HSE06+D3(BJ) gives Nb1 Re1 S3 Se1 (P3m1) (remark: without LO-TO splitting) a highest-frequency Γ mode without LO–TO splitting of 442 cm^-1.
GGA-PBEsol predicts that the cadmium manganese zirconium oxide CdMn2ZrO6 (R3) has a Hill-averaged shear modulus GH of 55.85 GPa, a Young's modulus (Voigt–Reuss–Hill average) of 150.1 GPa, a stiffness matrix element C11 of 292.9 GPa, a stiffness matrix element C12 of 167.1 GPa, a stiffness matrix element C13 of 110.2 GPa and a stiffness matrix element C33 of 171.4 GPa.
GGA-PBEsol predicts that NiPtAl2 intermetallic (I-4m2) has a DOS within ~0.2 eV of EF of 0.238 states/eV per atom and an average vF of 7.763 10⁵ m/s.
BEEF-vdW gives the yttrium vanadium sulfide YVS4 (P-1) (at 3 GPa) a calculated Eg (direct) of 1.344 eV.
r2SCAN+rVV10 predicts that Ge1 P4 Si2 (Imma) has a DOS within ~0.4 eV of EF of 0.359 states/eV per atom and an energy of mixing ΔE_mix (reference states: Ge3P4 and Si3P4, both in space group Fd-3m) of 25.92 meV atom⁻¹.
GGA-PBEsol predicts that Ba2 H2 Se1 (P-3m1) (on the lattice of Sr2SeH2) has a low-frequency dielectric constant of 9.5.
GGA-PBEsol predicts that Sr4ZnCdBi4 intermetallic (Cm) (+2.4% biaxial strain in the (001) plane) (remark: without LO-TO splitting) has a highest-frequency Γ mode without LO–TO splitting of 153 cm^-1.
GGA-PBEsol predicts that V2MoO8 (Cmm2) has a mean atomic volume of 12.9 Å³/atom. Measurements on it find a volume of 13.18 Å³/atom (diffraction).